{"compound": "YIn2Ga9N12", "space_group": "P1", "system": "neutral vacant Ga site (site 4 of 9), supercell size: 24 atoms", "method": "DFT-PBE", "mean outward relaxation of the nearest neighbours around the defect [angstrom]": 0.146, "maximum host-atom displacement Δr_max [angstrom]": 0.276}
{"compound": "2H-WSSe", "system": "two-dimensional structure, 2L", "method": "PBE+D3(BJ)", "remark": "doubtful", "ionization potential (IP) [eV]": 4.31}
{"compound": "Cs2SnGeBr6", "space_group": "P4/mmm", "method": "PBE+D3", "enthalpy of formation [eV per atom]": -1.44}
{"compound": "InGaN2", "space_group": "P3m1", "system": "under +1.5% of biaxial strain in the (0001) plane (on the ordered crystal's own axes)", "method": "DFT-PBEsol", "lattice parameter along the a axis [angstrom]": 3.404, "unit-cell edge length c [angstrom]": 10.90}
{"compound": "GeAsSe", "space_group": "Pnna", "system": "two-dimensional structure, 2L", "method": "HSE06@PBE", "ionization potential (IP) [eV]": 6.15}
{"compound": "NbNi3", "space_group": "Pmmn", "method": "DFT (LDA)", "mean density of states in a window of roughly ±0.2 eV centred on E_F [states/eV per atom]": 0.648}
{"compound": "Y2O3", "space_group": "Pbcn", "experiment": "Y2O3 (Ia-3): volume 14.91 Å³/atom (diffraction)", "method": "DFT-PBEsol", "cell volume per atom [Å^3/atom]": 13.8}
{"compound": "MgSiN2", "space_group": "R3m", "experiment": "MgSiN2 (Pna21): band gap 5.6 eV (X-ray emission and absorption)", "method": "HSE06@PBE", "computed band gap E_g [eV]": 2.96}
{"compound": "Ta2O5", "space_group": "Pbam", "system": "Zr dopant on a Ta site, substituted fraction x = 1/8", "method": "DFT-r2SCAN", "energy of substitution [eV]": 1.08}
{"compound": "Ba3PbTi4O12", "space_group": "I4mm", "method": "PBE+U", "remark": "doubtful", "electron band mass [mₑ]": 1.01}
{"compound": "CaZrSb2", "space_group": "R-3m", "system": "(11-20) surface, 4.2 Å film", "method": "DFT-PBE", "mean nearest-neighbour (NN) spacing [angstrom]": 2.898, "vertical distance between the film's topmost and bottommost nuclei [angstrom]": 2.630, "shortest interatomic distance [angstrom]": 2.818}
{"compound": "WS2", "space_group": "P63/mmc", "system": "sheet, 4 layers", "experiment": "WS2 (R3m): ionisation energy 5.74 eV (film, 1 layer)", "method": "PBE0@PBE", "ionization potential (IP) [eV]": 5.65}
{"compound": "HfTi2N3", "space_group": "I4/mmm", "system": "(110)-oriented surface, 4.3 Å thick layer", "method": "DFT-PBEsol", "mean nearest-neighbour (NN) spacing [angstrom]": 2.073, "vertical distance between the film's topmost and bottommost nuclei [angstrom]": 2.289, "shortest interatomic distance [angstrom]": 2.059}
{"compound": "Ga3AlAs4", "space_group": "Amm2", "system": "Bi dopant on an As site (next to 4 Ga), substituted fraction x = 1/16", "method": "DFT-PBE", "energy of substitution [eV]": 1.15}
{"compound": "W3Mo2C2P3", "space_group": "P3m1", "method": "SCAN", "mean density of states in a window of roughly ±0.4 eV centred on E_F [states/eV per atom]": 0.358}
{"compound": "Cr2ICl2Br3", "system": "two-dimensional structure", "method": "DFT (LDA)", "total magnetic moment per atom [μB per atom]": 0.75}
{"compound": "TaRuCo2", "space_group": "P4/mmm", "method": "DFT-PBE", "lattice parameter along the a axis [angstrom]": 3.739, "unit-cell edge length c [angstrom]": 3.715}
{"compound": "Ga2AlAs2Sb", "space_group": "P3m1", "system": "(11-20)-oriented surface, 8.3 Å thick layer", "method": "HSE06+D3(BJ)", "ionization potential (IP) [eV]": 5.32}
{"compound": "W2MoGeSi5", "space_group": "Cm", "system": "neutral vacant Si site (next to 1 Mo, 5 Si and 4 W), 27-atom cell, chemical potentials of the pure elements", "method": "DFT-r2SCAN", "formation energy E_f [eV]": 2.87}
{"compound": "cubic perovskite RbZnF3", "space_group": "Pm-3m", "method": "DFT-PBE", "static dielectric constant κ": 8.9}
{"compound": "Si5C3Ge2", "space_group": "Cm", "system": "Bi dopant on a Si site (site 5 of 5), substituted fraction x = 1/15", "method": "PET-MAD-S 1.6 (machine-learned potential)", "energy of substitution [eV]": 2.82}
{"compound": "Si3GeS4Se4", "space_group": "P1", "method": "DFT-PBEsol", "remark": "doubtful: it includes the strain energy of another functional's geometry", "energy of mixing ΔE_mix (reference states: GeSSe and SiSSe, both in space group Pc) [meV per atom]": 5.576}
{"compound": "Ga2SeS", "space_group": "R3m", "system": "two-dimensional structure, 2L", "method": "r²SCAN+D3(BJ)", "remark": "doubtful", "ionization potential (IP) [eV]": 5.70}
{"compound": "Al2Se3", "space_group": "R3", "system": "As dopant on a Se site (site 2 of 4), substituted fraction x = 1/24", "method": "DFT-r2SCAN", "energy of substitution [eV]": 1.14}
{"compound": "orthorhombic PdS2", "method": "DFT (LDA)", "mean density of states in a window of roughly ±0.4 eV centred on E_F [states/eV per atom]": 0.182}
{"compound": "TaW2", "space_group": "P-3m1", "system": "(10-10)-oriented surface, 15.8 Å thick layer", "method": "revPBE", "E_vac − E_F [eV]": 4.07}
{"compound": "PtPdSi", "space_group": "I-4m2", "system": "(100)-oriented surface, 8.2 Å thick layer", "method": "DFT-PBE", "E_vac − E_F [eV]": 4.98}
{"compound": "Ga5N2Sb3", "space_group": "C2", "method": "DFT-PBEsol", "enthalpy of formation [eV per atom]": -0.07}
{"compound": "TiW2HfSi4", "space_group": "Pmm2", "system": "neutral antisite Ti on the Hf sublattice, supercell size: 32 atoms", "method": "DFT (LDA)", "mean density of states in a window of roughly ±0.4 eV centred on E_F [states/eV per atom]": 0.505}
{"compound": "Na5CuSb2", "space_group": "R-3m", "method": "SevenNet-0 (machine-learned potential)", "enthalpy of formation [eV per atom]": -0.35}
{"compound": "Ga2AsBr", "space_group": "Pmn2_1", "method": "DFT-PBEsol", "electron band mass [mₑ]": 0.43}
{"compound": "ScAlN2", "space_group": "R-3m", "system": "S dopant on a N site, substituted fraction x = 1/14", "method": "DFT-PBE", "remark": "doubtful: it includes the strain energy of another functional's geometry", "energy of substitution [eV]": 2.29}